Simulation summary

formula, space group, theory, remark, result, measured
Na2MgSnS4, I-4, DFT-HSE06, -, calculated minimum direct band gap 3.44 eV, -
Y2GaCrO6, P2_1/c, DFT-HSE06, -, calculated minimum direct band gap 4.53 eV; calculated band gap in the presence of spin-orbit coupling 4.53 eV, -
CsSmZnTe3, Cmcm, HSE06+D3, 4f levels left out, calculated minimum direct band gap 1.98 eV; calculated band gap in the presence of spin-orbit coupling 1.66 eV, -
Ca2BeSi2O7, P-42_1m, DFT-HSE06, -, calculated minimum direct band gap 7.16 eV, -
Al2Si2O7, C2/c, DFT-HSE06, -, calculated minimum direct band gap 7.17 eV; crystal density 3.18 g/cm^3; formation energy with respect to competing phases 19 meV/atom, Al2Si2O7 (metakaolinite): density 2.6 g/cm³ (298 K)
BaYCuSe3, Cmcm, DFT-HSE06, -, calculated minimum direct band gap 2.09 eV; calculated band gap in the presence of spin-orbit coupling 1.71 eV, -
MgInGaO4, Imma, DFT-HSE06, -, calculated minimum direct band gap 3.69 eV; crystal density 5.74 g/cm^3; formation energy with respect to competing phases 38 meV/atom, -
scheelite GdNbO4, -, DFT-HSE06, -, calculated minimum direct band gap 5.67 eV, "GdNbO4 (C2/c): optical gap 4.93 eV (from a fit that allows for excitons, at an unstated temperature, by diffuse reflectance, on a powder)"
YZnAsO, P4/nmm, DFT-HSE06, -, calculated minimum direct band gap 1.81 eV; calculated band gap in the presence of spin-orbit coupling 1.71 eV, band gap 1.9 eV (optical)
defect chalcopyrite CdIn2Se4, I-4, DFT-HSE06, -, calculated minimum direct band gap 1.85 eV, "smallest direct gap 1.49 eV (β, absorption edge)"
BaErAuSe3, Cmcm, DFT-HSE06, 4f levels left out, calculated minimum direct band gap 2.17 eV, -
Bi6TeO12, R-3, DFT-HSE06, -, calculated minimum direct band gap 3.74 eV, -
Tl2PbSiTe4, I-42m, DFT-HSE06, -, calculated minimum direct band gap 1.18 eV; calculated band gap in the presence of spin-orbit coupling 0.53 eV, -
Ge2Sb2Se5, P-3m1, HSE06+D3, -, calculated minimum direct band gap 0.20 eV; calculated band gap in the presence of spin-orbit coupling 0.11 eV; crystal density 6.13 g/cm^3; formation energy with respect to competing phases 34 meV/atom, -
DyBiSe3, Pnma, DFT-HSE06, 4f levels left out, calculated minimum direct band gap 1.81 eV, -
GaAl2N3, Cm, DFT-HSE06, -, calculated minimum direct band gap 4.68 eV, "GaAl2N3 (alloy, P63mc): band gap 4.87 eV (film, optical transmittance and reflectance)"
Ta3TeI7, P6_3mc, HSE06+D3, -, calculated minimum direct band gap 1.20 eV; calculated band gap in the presence of spin-orbit coupling 1.08 eV; crystal density 7.90 g/cm^3; formation energy with respect to competing phases -45 meV/atom, -
SrLaCuSe3, Pnma, DFT-HSE06, -, calculated minimum direct band gap 1.96 eV, -
alpha-B2O3, P3_121, DFT-HSE06, -, calculated minimum direct band gap 8.78 eV, -
PbMn2F6, P-31m, r²SCAN+U, -, calculated minimum direct band gap 3.71 eV; calculated band gap in the presence of spin-orbit coupling 3.23 eV, -
LiAsSe2, Cc, DFT-HSE06, -, calculated minimum direct band gap 1.08 eV; calculated band gap in the presence of spin-orbit coupling 0.88 eV, band gap 1.06 eV (powder)
Bi3AsTe6, P21/m, HSE06+D3, -, calculated minimum direct band gap 0.73 eV; calculated band gap in the presence of spin-orbit coupling 0.33 eV; crystal density 7.63 g/cm^3; formation energy with respect to competing phases 79 meV/atom, -
SbSiTe3, R-3, DFT-HSE06, -, calculated minimum direct band gap 0.92 eV, "band gap 0.6 eV (powder, optical absorption edge)"
InAsSe, Pnma, r²SCAN+rVV10, -, calculated minimum direct band gap 0.93 eV, -
Y4Zr3O12, P-1, DFT-HSE06, -, calculated minimum direct band gap 6.01 eV; calculated band gap in the presence of spin-orbit coupling 5.87 eV; crystal density 5.45 g/cm^3; formation energy with respect to competing phases -14 meV/atom, -
PbGa4O7, C2/c, DFT-HSE06, -, calculated minimum direct band gap 4.35 eV, -
inverse spinel Zn2SnO4, P4_122, DFT-HSE06, -, calculated minimum direct band gap 3.28 eV; crystal density 6.40 g/cm^3; formation energy with respect to competing phases 8 meV/atom, "Zn2SnO4 (spinel, Fd-3m): density 6.393 g/cm³ (X-ray density)"
orthorhombic LaLuO3, -, DFT-HSE06, -, calculated minimum direct band gap 6.36 eV; calculated band gap in the presence of spin-orbit coupling 6.33 eV; crystal density 8.19 g/cm^3; formation energy with respect to competing phases 9 meV/atom, "optical gap 5.6 eV (at an unstated temperature, on a single crystal)"
SrSn3Se4, R-3m, DFT-HSE06, -, calculated minimum direct band gap 0.46 eV; calculated band gap in the presence of spin-orbit coupling 0.40 eV, -
Cu2GaAlTe4, I-4, DFT-HSE06, -, calculated minimum direct band gap 1.71 eV; calculated band gap in the presence of spin-orbit coupling 1.37 eV, "Cu2GaAlTe4 (alloy, I-42d): band gap 1.65 eV (film, optical absorption), band gap 1.45 eV (nanostructure)"
Pb3TeSe2, P-3m1, DFT-HSE06, -, calculated minimum direct band gap 0.90 eV, -
Cd4Te2SeS, I-4, DFT-HSE06, -, calculated minimum direct band gap 1.54 eV; calculated band gap in the presence of spin-orbit coupling 1.36 eV, -